Calculations on ordered HgSe₀.₂Te₀.₈ in R3m with DFT-r2SCAN yield a lowest q = 0 optical phonon frequency ν_opt (minus sign if imaginary) of 15.22 cm-1.
Calculations on Bi2ZrO5 in Cmc21 with PET-OMat-S (machine-learned potential) yield a lowest q = 0 optical phonon frequency ν_opt (minus sign if imaginary) of 52.68 cm-1.
With PET-OMat-S (machine-learned potential), we obtain for Co₂NiAl₃ in C2/m a lowest q = 0 optical phonon frequency ν_opt (minus sign if imaginary) of 146.8 cm-1.
With DFT-PBEsol, we obtain for NiSi2 in Fm-3m (+2% biaxial strain in the (001) plane) a lowest q = 0 optical phonon frequency ν_opt (minus sign if imaginary) of 298.2 cm-1, a phonon resistivity ρ_ph perpendicular to c at T = 300 K of 10.53 uOhm cm, a 300 K lattice-scattering resistivity along c of 11.71 uOhm cm, an electron-phonon coupling constant λ of 0.271 and an electron mean free path λ (300 K) of 13.37 nm. As measured, unstrained NiSi2 (Fm-3m) has a resistivity of 50 μΩ cm (295 K) and a resistivity of 50 μΩ cm.
With DFT-r2SCAN, we obtain for BaCaMgTe₃ in Cmcm ((100)-plane biaxial strain: +1.5%) a lowest q = 0 optical phonon frequency ν_opt (minus sign if imaginary) of 26.62 cm-1, an average ε_∞ of 5.627 and a directionally averaged long-wavelength refractive index of 2.372.
With DFT-r2SCAN, we obtain for Mg3Zn3SnO8 in C2/m (on the lattice of Mg3Zn3GeO8) a lowest q = 0 optical phonon frequency ν_opt (minus sign if imaginary) of 89.89 cm-1, an average ε_∞ of 3.655 and a directionally averaged long-wavelength refractive index of 1.912.
With PET-OMat-S (machine-learned potential), we obtain for Ta₃Mn₃Ir₃Al₂Tl in Imm2 ((001)-plane biaxial strain: -2.25%) a lowest q = 0 optical phonon frequency ν_opt (minus sign if imaginary) of 98.49 cm-1.
Calculations on Ag₄RhNi in I422 with PET-OMat-S (machine-learned potential) yield a lowest q = 0 optical phonon frequency ν_opt (minus sign if imaginary) of 59.07 cm-1.
With DFT-r2SCAN, we obtain for Sr₂HfSe₄ in Pbam a lowest q = 0 optical phonon frequency ν_opt (minus sign if imaginary) of 10.78 cm-1, an average ε_∞ of 6.174 and a directionally averaged long-wavelength refractive index of 2.485.
Calculations on Ba₂CuNiO₄ in C2/m ((001)-plane biaxial strain: -2%) with DFT-r2SCAN yield a lowest q = 0 optical phonon frequency ν_opt (minus sign if imaginary) of 46.42 cm-1.
With DFT-PBEsol, we obtain for ordered PbS₀.₆Se₀.₄ in R3̄m (-3% [0001] uniaxial strain) a lowest q = 0 optical phonon frequency ν_opt (minus sign if imaginary) of 33.29 cm-1.
With DFT-PBEsol, we obtain for NbFe₄Pd in F4̄3m a lowest q = 0 optical phonon frequency ν_opt (minus sign if imaginary) of 159.5 cm-1.